Computed values

compound & symmetry & theory & V/N [Å³ per atom] & lab value \\
\hline
Na3NbO4 & C2/m & r2SCAN+rVV10 & 11.9 & volume = 12.25 Å³/atom (300 K, diffraction) \\
YCoC (yttrium cobalt carbide) & P4$_2$/mmc & r2SCAN & 15.3 & - \\
NiCrO$_4$ (nickel chromium oxide) & Cmcm & r2SCAN+U & 11.6 & volume = 11.51 Å³/atom (diffraction) \\
Pm$_2$Si$_2$O$_7$ & P2$_1$/c & r2SCAN & 13.7 & - \\
HgSn$_2$As$_2$ (mercury tin arsenide) & Pnnm & r2SCANh & 28.2 & - \\
Hg5S4O14 & P-1 & rev-vdW-DF2 & 17.0 & - \\
B$_5$CN$_4$ & Pmma & r2SCAN & 6.0 & - \\
CdTe$_2$ (cadmium telluride) & Pa$\bar{3}$ & r2SCAN+rVV10 & 30.8 & - \\